First-principles data

[PBEsol] CuTaS3 (Amm2): a = 3.813 Å, b = 7.611 Å, c = 5.959 Å, mass density = 6.542 g cm⁻³, ⟨dNN⟩ = 2.334 Å
[PBE+U] V2Cs2Sb2O7 (P-3m1): a = 6.073 Å, c = 9.168 Å
[PBE] ZnSrTe2 (P3m1), pressure: 0.5 GPa: a = 4.657 Å, c = 8.277 Å, mass density = 4.361 g cm⁻³, ⟨dNN⟩ = 2.806 Å, mean first-shell distance ⟨R⟩ for the Te site = 2.867 Å
[rev-vdW-DF2] Ge2BiGaTe5 (P3m1): a = 4.217 Å, c = 16.93 Å, mass density = 6.761 g cm⁻³, ⟨dNN⟩ = 2.941 Å
[PBE] Si (Ia-3), at 3 GPa: a = 6.582 Å, mass density = 2.616 g cm⁻³, ⟨dNN⟩ = 2.339 Å, shortest Si nearest-neighbour distance = 2.339 Å, first-shell Si bond distance (max.) = 2.364 Å, ΔV/V = -3.559 %; vs experiment: Si (BC8, Ia-3): a = 6.64 Å (phase formed at high pressure); Si (Si-III (gamma), cubic, Ia-3): density 2.559 g/cm³ (metastable, after pressure release)
[PBE+D3(BJ)] PtNbSe4 (P2/m), pressure: 4 GPa: a = 5.428 Å, b = 3.576 Å, c = 6.130 Å, mass density = 8.429 g cm⁻³, ⟨dNN⟩ = 2.539 Å, shortest Nb nearest-neighbour distance = 2.544 Å
[LDA] SnRu2PbO6 (P4/mmm), pressure: 8 GPa: a = 3.847 Å, c = 7.650 Å, mass density = 9.154 g cm⁻³, ⟨dNN⟩ = 2.073 Å, shortest Pb nearest-neighbour distance = 2.720 Å, first-shell Pb bond distance (max.) = 2.762 Å
[PBE] B2 AgMg (Pm-3m): a = 3.334 Å, mass density = 5.924 g cm⁻³, ⟨dNN⟩ = 2.887 Å, shortest Mg nearest-neighbour distance = 2.887 Å, first-shell Mg bond distance (max.) = 2.887 Å; vs experiment: a = 3.302 Å (diffraction), density 6.111 g/cm³ (beta', single crystal, 77 K)
[PBEsol] PbAgLiN2 (P-4m2): a = 3.836 Å, c = 5.021 Å, mass density = 7.865 g cm⁻³, ⟨dNN⟩ = 2.253 Å
[PBE] TiHfPb2O6 (Pmm2), (001)-plane biaxial strain: -2%: a = 3.973 Å, b = 7.851 Å, c = 4.523 Å, mass density = 8.671 g cm⁻³, ⟨dNN⟩ = 2.038 Å, shortest O nearest-neighbour distance = 1.756 Å
[PBE] MnRh6Co (P-6m2), -1.2% uniaxial strain along [1-100]: a = 5.359 Å, c = 4.318 Å, mass density = 11.22 g cm⁻³, ⟨dNN⟩ = 2.647 Å, shortest Mn nearest-neighbour distance = 2.652 Å, first-shell Mn bond distance (max.) = 2.711 Å
[PBEsol] MoZrN2 (P-6m2), (0001)-plane biaxial strain: +0.5%: a = 3.641 Å, c = 4.409 Å, mass density = 7.057 g cm⁻³, ⟨dNN⟩ = 2.102 Å, shortest N nearest-neighbour distance = 2.102 Å, first-shell N bond distance (max.) = 2.205 Å
[PBE] Sr2TiSnO6 (I4/m), +3% uniaxial strain along [001]: a = 5.606 Å, c = 8.361 Å, mass density = 5.534 g cm⁻³, ⟨dNN⟩ = 2.126 Å, shortest Ti nearest-neighbour distance = 1.962 Å, first-shell Ti bond distance (max.) = 2.045 Å
[rev-vdW-DF2] GeBi2Sb2Te7 (P-3m1): a = 4.346 Å, c = 23.84 Å, mass density = 6.929 g cm⁻³, ⟨dNN⟩ = 3.060 Å
[PBE] ferroelectric orthorhombic hafnia: a = 5.288 Å, b = 5.069 Å, c = 5.100 Å, mass density = 10.23 g cm⁻³, ⟨dNN⟩ = 2.076 Å, shortest Hf nearest-neighbour distance = 2.048 Å; vs experiment: HfO2 (phase not stated): density 10.108 g/cm³ (X-ray diffraction)
[PBEsol] Ni3Co3FeMn (R-3m), (0001)-plane biaxial strain: +0.8%: a = 4.961 Å, c = 12.09 Å, mass density = 8.966 g cm⁻³, ⟨dNN⟩ = 2.472 Å, shortest Fe nearest-neighbour distance = 2.472 Å, first-shell Fe bond distance (max.) = 2.481 Å
[r2SCAN] Nb5ZrCN5 (P3m1): a = 3.021 Å, c = 16.66 Å, mass density = 8.043 g cm⁻³, ⟨dNN⟩ = 2.204 Å, shortest Nb nearest-neighbour distance = 2.163 Å, first-shell Nb bond distance (max.) = 2.282 Å
[PBEsol] SnHfSr2O6 (I4/m): a = 5.703 Å, c = 8.232 Å, mass density = 7.051 g cm⁻³, ⟨dNN⟩ = 2.164 Å
[PBE] CdBeSi2P4 (I-4), pressure: 12 GPa: a = 5.191 Å, c = 10.15 Å, mass density = 3.660 g cm⁻³, ⟨dNN⟩ = 2.176 Å, shortest P nearest-neighbour distance = 2.115 Å, first-shell P bond distance (max.) = 2.428 Å
[PBEsol] Zn9Co2Ca (P6/mmm), (0001)-plane biaxial strain: -3.6%: a = 8.034 Å, c = 3.144 Å, mass density = 7.053 g cm⁻³, ⟨dNN⟩ = 2.479 Å, shortest Zn nearest-neighbour distance = 2.319 Å, first-shell Zn bond distance (max.) = 3.144 Å
[LDA] PtCo6Fe5 (Pmmm): a = 2.738 Å, b = 5.666 Å, c = 8.420 Å, mass density = 10.53 g cm⁻³, ⟨dNN⟩ = 2.383 Å, shortest Fe nearest-neighbour distance = 2.333 Å
[rev-vdW-DF2] Ge2SbGaTe5 (P3m1), (0001)-plane biaxial strain: +1.5%: a = 4.258 Å, c = 16.47 Å, mass density = 6.259 g cm⁻³, ⟨dNN⟩ = 2.943 Å, shortest Ga nearest-neighbour distance = 2.804 Å, first-shell Ga bond distance (max.) = 3.102 Å
[r2SCAN] FeSi-type cobalt monogermanide, pressure: 6 GPa: a = 4.532 Å, mass density = 9.391 g cm⁻³, ⟨dNN⟩ = 2.347 Å, shortest Co nearest-neighbour distance = 2.347 Å, first-shell Co bond distance (max.) = 2.781 Å, ΔV/V = -3.055 %; vs experiment: CoGe (Ni3Sn4 type, C2/m) at ambient pressure: density 8.24 g/cm³ (pycnometric); CoGe (cubic B20 (FeSi type), P213) at ambient pressure: a = 4.637 Å (powder, earlier published value)
[PBEsol] HfTi2CN2 (Imm2): a = 3.080 Å, b = 4.336 Å, c = 9.247 Å, mass density = 8.451 g cm⁻³, ⟨dNN⟩ = 2.134 Å